We ran HSE06 hybrid DFT on CsKMg₂F₆ (Fm3̄m) and found that its ΔEf is -3.33 eV/atom. We ran DFT (PBE) on H₆Si₂O (I4₁md) and found that its ΔEf is -0.41 eV/atom. When PSI₃ (P2₁/m) is calculated with r2SCAN+D4, the ΔEf is -0.07 eV/atom. We ran r2SCAN+rVV10 on As₄TeSe₅ (P1̄) and found that its ΔEf is -0.12 eV/atom. We ran r2SCAN+rVV10 on Pd2GaBr7 (P-1) and found that its ΔEf is -0.57 eV/atom. When CaVO₃ (P4mm) is calculated with r2SCAN+U+rVV10, the ΔEf is -2.89 eV/atom. When scandium oxide (Fddd) (NM calculation) is calculated with r2SCAN+U, the ΔEf is -3.80 eV/atom. Measurements on Sc2O3 (Ia-3) find a formation enthalpy of -1908 kJ/mol (298 K, Kubaschewski thermochemical tables). We ran optB86b-vdW on ZrH₂I₂ (C2/m) and found that its ΔEf is -0.59 eV/atom.